At the DFT-HSE06 level, Ra₃Y₄O₉ (space group No. 155) shows a calculated electronic band gap of 4.38 eV. At the DFT-HSE06 level, Sr2V2O7 (space group C2/m) shows a calculated electronic band gap of 4.90 eV. In experiments on Sr2V2O7 (P-1), the band gap is 2.97 eV (powder, UV-visible absorption edge). According to DFT-HSE06, zinc tetraphosphide (space group No. 92) has a calculated electronic band gap of 1.55 eV. According to DFT-HSE06, PuHfBr₆ (space group No. 12) has a calculated electronic band gap of 0.32 eV. At the DFT-HSE06 level, Ca2NiP2 (space group C2/m) shows a calculated electronic band gap of 0.00 eV. According to r²SCAN+rVV10, RbBiIn₂I₆ (space group No. 146) has a calculated electronic band gap of 1.43 eV. According to GW (G0W0 from r²SCAN), orthorhombic barium vanadium sulfide (space group No. 36) has a calculated electronic band gap of 1.03 eV. According to DFT-HSE06, Fr2AsCl5 (space group I4mm) has a calculated electronic band gap of 4.08 eV. At the DFT-HSE06 level, RuPtAs₆ (space group No. 12) shows a calculated electronic band gap of 0.00 eV. At the r²SCAN+rVV10 level, CsLiS (space group No. 129) shows a calculated electronic band gap of 2.78 eV. At the DFT-HSE06 level, Ag₃ThBr₈ (space group No. 166) shows a calculated electronic band gap of 0.00 eV. According to DFT-HSE06, Zr₂AtBr₅ (space group No. 38) has a calculated electronic band gap of 0.81 eV.